Simulation summary

Crystal	Symmetry	System	Method	Calculated bandgap [eV]	experiment
Rb$_{3}$NbTe$_{4}$	I$\bar{4}$3m	-	DFT-HSE06	1.7	-
La$_{2}$Co$_{3}$O$_{7}$	P2$_{1}$	-	DFT-HSE06	2.0	-
NaN3	R-3m	-	DFT-r2SCAN	4.5	-
NiAl$_{3}$O$_{4}$(OH)$_{4}$	P$\bar{1}$	-	r²SCAN+U	0.7	-
Bi$_{2}$IrSe$_{5}$	P$\bar{3}$m1	-	r²SCAN+rVV10	0.0	-
GeSe (germanium selenide)	P2$_{1}$/m	-	DFT-HSE06	0.4	GeSe (Pnma): band gap = 1.13 eV (single crystal, room-temperature absorption)
MnMoN$_{2}$	R3m	-	DFT-r2SCAN	0.8	-
LiCuO$_{2}$	Fd$\bar{3}$m	-	DFT-HSE06	2.1	-
Zn$_{2}$FeScO$_{5}$	C2/m	-	r²SCAN+U	2.9	-
ZrNbMoS$_{5}$	Cm	-	r²SCAN+rVV10	0.2	-
BeGeAs2	I-42d	-	DFT-HSE06	1.3	-
MgCu$_{2}$Ag	R$\bar{3}$	-	DFT-r2SCAN	0.0	-
Li$_{2}$Mg(CO$_{3}$)$_{2}$	R$\bar{3}$	-	DFT-HSE06	6.6	-
Ca2BN2H	Pnma	-	DFT-HSE06	4.2	-
Li$_{5}$Hf$_{3}$Ti$_{4}$Te$_{14}$	P$\bar{3}$m1	-	DFT-r2SCAN	0.0	-
Na$_{2}$Se$_{2}$O$_{7}$	P$\bar{1}$	-	r²SCAN0	6.7	-
Sr$_{2}$GaRu$_{2}$VO$_{10}$	P1	-	DFT-r2SCAN	0.4	-
TiRuS$_{3}$	Pc	-	r²SCAN+rVV10	0.6	-
MgSiO$_{2}$(CO$_{3}$)	P1	-	r²SCAN+rVV10	4.7	-
PtGeO$_{3}$	P2$_{1}$/c	-	DFT-r2SCAN	0.0	-
BaVSe4	R-3c	-	DFT-r2SCAN	0.6	-
LiLuHf$_{3}$Si$_{4}$O$_{16}$	P1	-	PBE0	7.5	-
KTaMoO6	P4bm	-	DFT-HSE06	1.7	-
Si$_{3}$O$_{6}$Br	C2/m	-	DFT-HSE06	3.0	-
rock-salt barium oxide	Fm$\bar{3}$m	ISPIN = 1	DFT-r2SCAN	2.4	BaO (Fm-3m): band gap = 4.2 eV (single crystal)
cubic RbLi3TiS4	P-43m	-	DD-r²SCANH with spin-orbit coupling	5.3	-
GeP$_{2}$ (germanium diphosphide)	Pbam	start: r²SCAN	GW (G0W0 from r²SCAN)	2.0	-
SiO (silicon monoxide)	Cmcm	-	DFT-HSE06	0.7	-
LiScMn$_{3}$Si$_{8}$B$_{48}$	Pm	-	DFT-r2SCAN	0.0	-
Ba$_{3}$MoS$_{6}$	Cmc2$_{1}$	-	DFT-r2SCAN	0.5	-
In$_{2}$SbAs	P$\bar{4}$m2	-	r²SCAN+rVV10	0.0	InAs0.50Sb0.50 (alloy, zinc blende, F-43m): band gap = 0.11 eV (film, 5 K, magneto-infrared transmission)
WAsO$_{4}$	Pna2$_{1}$	-	r²SCAN+rVV10	0.0	-